Computed values

At the PET-OMAD-S (machine-learned potential) level, ordered PtGe0.5Si0.5 (space group Pmc21, orthorhombic) (remark: without LO-TO splitting) shows a maximum zone-center phonon frequency (no LO-TO splitting) of 380 cm^-1.

According to GGA-PBE, the neutral Co vacancy (site 1 of 2) in Co3NiSi8 (space group Cmmm, orthorhombic) (24-atom supercell) has a mean radial displacement of the defect's first coordination shell (positive outward) of -0.036 Å and a maximum host-atom displacement of 0.080 Å.

According to GGA-PBEsol, the (11-20) surface of ScGaO3 (space group R3c) (10.3 Å film) has a valence band maximum below the vacuum level of 6.94 eV.

As measured, AlN (F-43m) has a smallest direct gap of 5.93 eV (film, spectroscopic ellipsometry). At the GGA-PBE level, zincblende aluminum nitride(110) surface (d_slab = 7.8 Å) shows a calculated direct band gap of 2.658 eV.

At the r²SCAN level, a neutral F vacancy in rutile NiF2 (space group P42/mnm) (24-atom cell) (remark: doubtful: the moment doesn't fit the electron count, so bands are partly filled on this k-mesh) shows a total magnetic moment per cell of 0.883 Bohr magnetons and a maximum atom-resolved spin moment of 1.749 Bohr magnetons.

According to GGA-PBE, a slab model of the (100) surface of Ta3Ga2 (roughly 10 Å in thickness, outermost Ga sites occupied by B) has a calculated band gap Eg of 0.00 eV.

At the GGA-PBE level, P on the O site (site 1 of 2) in ordered Sn0.5Si0.5O2 (space group C2221, orthorhombic) (site fraction 1/16) shows a unit cell dimension a of 7.602 Å, a b of 7.596 Å, a c of 7.648 Å, a mean distance between the dopant and the closest atom of 2.257 Å and a ΔV_atom/V_atom of 4.989 %.

At the MACE-MPA-0+D3(BJ) (machine-learned potential) level, TiGeO4(010) surface (space group Cmmm, orthorhombic) (d_slab = 12.9 Å) shows an E_surf of 1.08 J/m2.